Calculated properties

crystal	symmetry	system	experiment	theory	result
Ni2CoFe	No. 47	(001) biaxial strain, ε = -2%	-	PBEsol	volume 10 Å3/atom
delta-molybdenum mononitride	No. 186	(0001) biaxial strain, ε = -2.4%	-	PBE	relative change in the (0001) interplanar spacing 1.499 %
platinum dialuminide (PtAl2)	No. 225	cell parameters taken from PtIn2	-	PBE	elastic modulus C44 30.86 GPa
1T-SnSe2	P-3m1	at 2 GPa	SnSe2 (P-3m1) at ambient pressure: a = 3.811, c = 6.137 Å (powder X-ray diffraction); SnSe2 (trigonal, P-3m1) at ambient pressure: density = 6.01 g/cm³	PBE+D3(BJ)	a 3.807 Å; unit cell dimension c 5.774 Å; density 6.338 g/cm³; average nearest-neighbor distance ⟨d_NN⟩ 2.712 Å; shortest Se–neighbor distance in the first coordination shell 2.712 Å; first-shell Se bond distance (max.) 2.712 Å
MgCaS2	No. 166	-	-	PBE	formation enthalpy -1.8 eV per atom
β-LiPb	Pm-3m	-	volume = 21.84 Å³/atom (diffraction)	MACE-MPA-0 (machine-learned potential)	volume 23 Å3/atom
lead titanium oxide (PbTiO3)	No. 221	cell parameters taken from PbZrO3	unstrained PbTiO3 (P4mm): bulk modulus = 81.56 GPa	optB88-vdW	bulk modulus K 80 GPa
GaInSb2	No. 156	[11-20]–[1-100] shear strain: +4.5%	-	LDA	strain-induced change in total energy 4.830 meV atom⁻¹; shear stress 1.132 GPa
GaInSe2	No. 160	(0001) biaxial strain, ε = -1%	-	PET-MAD-S 1.6+D3(BJ) (machine-learned potential)	volume 26 Å3/atom
WSnO5	No. 31	at a pressure of 9 GPa	-	r2SCAN	first-shell Sn bond distance (max.) 2.027 Å; ΔV/V -4.444 %
Ni2CoTiSi4	No. 6	-	-	WC	formation enthalpy -0.4 eV per atom
titanium mononitride (TiN)	-	at a pressure of 10 GPa	TiN (Fm-3m) at ambient pressure: shear modulus = 210 GPa (polycrystal, 298 K), Young's modulus = 350 GPa, Poisson's ratio = 0.22; TiN (cubic, Fm-3m) at ambient pressure: C11 = 625 GPa, C12 = 165 GPa, C44 = 163 GPa	CHGNet 0.3.0 (machine-learned potential)	G_VRH 78.86 GPa; VRH Young's modulus 218.6 GPa; elastic modulus C11 495.6 GPa; elastic modulus C12 232.1 GPa; elastic modulus C44 55.20 GPa; isotropic Poisson ratio (VRH) 0.386